| formula | space group | theory | computed band gap [eV] | measured |
|---|---|---|---|---|
| Ca1 Ge2 Pd3 | C2/m, #12 | DFT-HSE06 | 0.0 | - |
| Ag1 F6 Mg2 Rb1 | P4/mmm, #123 | DFT-HSE06 | 5.4 | - |
| YMoN3 | P21/m | GW (G₀W₀@r2SCAN) | 2.3 | - |
| Eu2 Pb1 | Pnma, #62 | DFT-HSE06 | 0.0 | - |
| C1 Cu2 La6 | P2$_1$/c, #14 | DFT-r2SCAN | 0.0 | - |
| F6 Fr2 Ir1 Na1 | Fm-3m, #225 | DFT-HSE06 | 4.4 | - |
| Bi1 Cr1 F8 Na2 | Cmmm, #65 | DFT-HSE06 | 4.5 | - |
| Ga2 Ni1 O4 | Imma, #74 | DFT-HSE06 | 3.1 | Ga2 Ni1 O4 (alloy, Fd-3m): band gap 3.8 eV (film, spectroscopic ellipsometry) |
| Cd2Ga3CrO8 | R-3m | DFT-HSE06 | 3.3 | - |
| Cs$_8$CmO$_6$ | P-1, #2 | DFT-HSE06 | 1.8 | - |
| Au1 Ga7 Sr2 | P4mm, #99 | DFT-r2SCAN | 0.0 | - |
| Al11 Mn1 Y1 | C2/m, #12 | DFT-r2SCAN | 0.0 | - |